Simulation summary

## Ti2W (space group I4/mmm), -1.5% biaxial strain in the (001) plane
HSE06 results
remark: without LO-TO splitting
top zone-centre optical mode: 278 cm⁻¹

## Cu3Si (space group P4/mmm)
MACE-MPA-0 (machine-learned potential) results
heat of formation: 0.04 eV/atom
measured: Cu3Si (phase not stated): formation enthalpy -13.6 kJ/mol, or -0.0352 eV/atom

## LuMoO4Br (space group P-1), +0.8% uniaxial strain along [001]
DD-RSH-CAM+SOC results
computed bandgap: 4.34 eV

## hexagonal LiSrSb (space group P$\bar{6}$m2)
evGW0@r²SCAN results
computed bandgap: 1.19 eV

## cubic SnNi$_{2}$ (space group Fd$\bar{3}$m)
TPSS results
volume: 13.8 Å³ per atom

## tetragonal Sn$_{3}$Ge$_{2}$Pb (space group I$\bar{4}$m2)
LDA results
D(E) averaged from about 0.2 eV below to about 0.2 eV above E$_{F}$: 0.147 states/eV per atom

## Na3SbS2Se2 (space group Fmm2)
r²SCAN+rVV10 results
volume: 24.3 Å³ per atom

## PtAl4 (space group R-3m)
EAM (force field) results
remark: doubtful: it relaxed to a cell whose proportions differ from the given one's by over 8%
volume: 15.8 Å³ per atom

## tetragonal AlCu$_{2}$CaS$_{4}$ (space group I$\bar{4}$2m), on the lattice of CaAg2AlS4
r²SCAN results
remark: doubtful: the average over energy may be far from the value at the Fermi level itself, and can even change the other way
D(E) averaged from about 0.2 eV below to about 0.2 eV above E$_{F}$: 0.372 states/eV per atom

## CsScBiH (space group P3m1)
PBEsol results
remark: doubtful
hole eff. mass (directional harmonic avg.): 0.966 m_e

## tetragonal GeSi$_{5}$ (space group I$\bar{4}$m2), -2.4% uniaxial strain along [001]
HSE06 results
computed min. direct gap: 0.849 eV

## SrPt3P (space group P4mm)
PBEsol results
basal-plane ρλ: 14.22 10⁻¹⁶ Ω m²
out-of-plane (c-axis) ρλ product: 9.696 10⁻¹⁶ Ω m²
ν (Hill average): 0.333
longitudinal wave speed c$_{L}$ in a polycrystal: 4.160 km/s
speed of sound (shear waves, polycrystal): 2.082 km/s
elastic Debye temperature θ$_{D}$: 265.6 K
measured: SrPt3P (tetragonal distorted antiperovskite (antipolar), P4/nmm): Debye temperature 190 K (ceramic, calorimetric, specific heat in 9 T field)

## rhombohedral In$_{4}$SSe$_{3}$Te$_{2}$ (space group R3m), on the lattice of Sb4SSe3Te2
r²SCAN+D3(BJ) results
average nearest-neighbour interatomic distance: 2.775 angstrom
average distance from the In site to its first coordination shell: 2.848 angstrom

## tetragonal AlAu$_{2}$Pt (space group I4/mcm)
MACE-MPA-0 (machine-learned potential) results
volume: 16.4 Å³ per atom

## cubic ZnIrTiY (space group F$\bar{4}$3m)
r²SCAN results
D(E) averaged from about 0.2 eV below to about 0.2 eV above E$_{F}$: 0.651 states/eV per atom
average v$_{F}$: 2.954 10⁵ m/s
direction-averaged ω$_{p}$: 3.050 eV
bulk resistivity × MFP, directional mean: 17.52 10⁻¹⁶ Ω m²

## hexagonal aluminum monotelluride (space group P6$_{3}$/mmc)
HSE06+D3(BJ) results
computed bandgap: 0.00 eV

## tetragonal ordered AlAs$_{0.8}$Sb$_{0.2}$ (space group I$\bar{4}$m2), +1% uniaxial strain along [001], other dimensions held
PET-OMat-S+D3(BJ) (machine-learned potential) results
total energy per atom referenced to zero strain: 0.748 meV per atom
σ (uniaxial, tension positive): 0.996 GPa

## YSc2N (space group R-3m)
MACE-MPA-0 (machine-learned potential) results
wavenumber of the lowest-lying optical phonon at the Brillouin zone centre (negative if imaginary): 48.70 cm⁻¹

## SrLaAg2Si2 (space group P-3m1)
MS-PBEl results
D(E) averaged from about 0.2 eV below to about 0.2 eV above E$_{F}$: 0.366 states/eV per atom

## monoclinic ZrSmBa$_{2}$O$_{6}$ (space group C2/m)
PBEsol results
density: 6.622 g/cm3
average nearest-neighbour interatomic distance: 2.220 angstrom
lattice parameter along the a axis: 10.39 angstrom
lattice parameter b: 5.996 angstrom
c-axis length: 6.050 angstrom
β angle of the conventional unit cell: 125.4 °

## monoclinic Pb$_{2}$SrRb$_{2}$Se$_{4}$ (space group C2/m)
LDA results
computed bandgap: 0.97 eV

## rhombohedral GaCdAsO (space group R3m)
PBEsol results
wavenumber of the lowest-lying optical phonon at the Brillouin zone centre (negative if imaginary): 58.22 cm⁻¹

## cubic silicon diselenide (space group Pa$\bar{3}$)
r²SCAN+D3(BJ) results
volume: 19.1 Å³ per atom
measured: SiSe2 (Ibam): volume 28.25 Å³/atom (diffraction)

## orthorhombic CdSb$_{2}$ (space group Pna2$_{1}$)
r²SCAN results
speed of sound (shear waves, polycrystal): 1.746 km/s
elastic Debye temperature θ$_{D}$: 176.0 K

## orthorhombic ZnPtHf$_{4}$ (space group Cmmm)
BLYP results
volume: 20.2 Å³ per atom

## tetragonal AlInZrHf (space group P4mm), on the lattice of HfTiInAl
PBEsol results
basal-plane ρλ: 8.109 10⁻¹⁶ Ω m²

## monoclinic Ga$_{2}$Cu$_{2}$SSe$_{3}$ (space group C2)
HSE06 results
heat of formation: -0.66 eV/atom

## cubic PtErP (space group F$\bar{4}$3m)
LDA results
net spin moment: 0.96 μ_B/atom

## orthorhombic Ag$_{2}$Rb$_{3}$I$_{5}$ (space group Immm)
LDA results
electron effective mass m*: 0.26 m_e

## trigonal Al$_{3}$IrTi (space group P3m1)
PET-MAD-S 1.6 (machine-learned potential) results
heat of formation: -0.53 eV/atom

## LaYO3 (space group Imma)
HSE06 results
computed min. direct gap: 5.214 eV

## Pt5Cd (space group C2/m)
BEEF-vdW results
D(E) averaged from about 0.2 eV below to about 0.2 eV above E$_{F}$: 1.074 states/eV per atom